Calculated properties

Sn₂HfGeO₈ in Pmmm; r2SCAN (remark: doubtful: it includes the strain energy of another functional's geometry); enthalpy of formation -2.35 eV/atom
MgSc2Al in Fm-3m; PBEsol; enthalpy of formation -0.29 eV/atom
Sc₂OSSe in P6₃mc; SevenNet-0 (machine-learned potential); enthalpy of formation -2.32 eV/atom
Ni₂B in I4/mcm; LDA (remark: doubtful: it includes the strain energy of another functional's geometry); enthalpy of formation -0.38 eV/atom; vs measured: formation enthalpy = -63.8 kJ/mol (tetragonal, 298 K)
NiAs-type MnTe; LDA (remark: not the ground state; doubtful: it includes the strain energy of another functional's geometry); enthalpy of formation 0.26 eV/atom; vs measured: formation enthalpy = -0.5768 eV/atom (powder, 298 K, calorimetry)
Cu₅Pt in C2/m; AM05 (remark: doubtful: it includes the strain energy of another functional's geometry); enthalpy of formation -0.05 eV/atom
W2MoS6 in Cm; PBE+D3(BJ); enthalpy of formation -0.98 eV/atom
AlPtCoTi in Pmmm; PET-OMat-S (machine-learned potential); enthalpy of formation -0.70 eV/atom
ordered AlTa₀.₅Nb₀.₅O₄ in Cm; PBE; enthalpy of formation -2.66 eV/atom
Sn₄As₃ in R-3m; PBE (remark: doubtful: it includes the strain energy of another functional's geometry); enthalpy of formation -0.04 eV/atom
Al₃CoTaTi in Amm2; r2SCAN; enthalpy of formation -0.35 eV/atom
CsTiCl3 in Pm-3m; PBEsol (remark: not the ground state); enthalpy of formation -1.71 eV/atom; vs measured: CsTiCl3 (P63/mmc): formation enthalpy = -245.7 kcal/mol
HfTi3N4 in Pm-3m; PBEsol; enthalpy of formation -1.88 eV/atom
InGaAsSb in R3m; LDA (remark: doubtful: it includes the strain energy of another functional's geometry); enthalpy of formation -0.09 eV/atom
NbS₂ in P6₃/mmc; PET-OMat-S (machine-learned potential) (remark: doubtful: it includes the strain energy of another functional's geometry); enthalpy of formation -1.00 eV/atom; vs measured: NbS2 (phase not stated): formation enthalpy = -356 kJ/mol (298.15 K)
ordered Hf₀.₂₅Zr₀.₇₅O₂ in P-42m; vdW-DF; enthalpy of formation -3.63 eV/atom
SeS in C2; rSCAN (remark: doubtful: it includes the strain energy of another functional's geometry); enthalpy of formation 0.06 eV/atom
AlSc₃ZnMgO₈ in R3m; SevenNet-l3i5 (machine-learned potential); enthalpy of formation -2.99 eV/atom
ordered In₀.₅Ga₀.₅S in R3m; r2SCAN+D4 (remark: doubtful: it includes the strain energy of another functional's geometry); enthalpy of formation -0.74 eV/atom
Rb2H4ZnCdO2I6 in P1; MACE-MPA-0 (machine-learned potential); enthalpy of formation -1.15 eV/atom
alpha-SnO, atomically thin sheet, 1 layer; SevenNet-0 (machine-learned potential) (remark: doubtful: it includes the strain energy of another functional's geometry); enthalpy of formation -1.31 eV/atom
In2GaAl2As5 in R3m; PET-OMAD-S (machine-learned potential); enthalpy of formation -0.29 eV/atom
GaIn₂P₂As in Imm2; PBEsol; enthalpy of formation -0.23 eV/atom
ordered YTa₀.₅Nb₀.₅O₄ in P2; PBEsol; enthalpy of formation -3.34 eV/atom
BiSbSeTe₂, atomically thin sheet; PBEsol; enthalpy of formation -0.21 eV/atom
Ge₂SbAuTe₅ in P3m1; PET-OMAD-S (machine-learned potential); enthalpy of formation -0.08 eV/atom
Ga₂InN₃ in Cmc2₁; PET-OMat-S (machine-learned potential); enthalpy of formation -0.29 eV/atom
SnSeS in Imma; PBEsol; enthalpy of formation -0.38 eV/atom
Ga₅N₂PSb₂ in Cm; PBE; enthalpy of formation -0.04 eV/atom
NiPt₂Pd₃SiGe₂ in Pm; LDA (remark: doubtful: it includes the strain energy of another functional's geometry); enthalpy of formation -0.55 eV/atom
RuTaO₄ in Pmmm; r2SCAN; enthalpy of formation -2.11 eV/atom
RuSe₂ in Pnnm; MACE-MPA-0 (machine-learned potential); enthalpy of formation -0.40 eV/atom; vs measured: RuSe2 (Pa-3): formation enthalpy = -38.6 kcal/mol (298 K)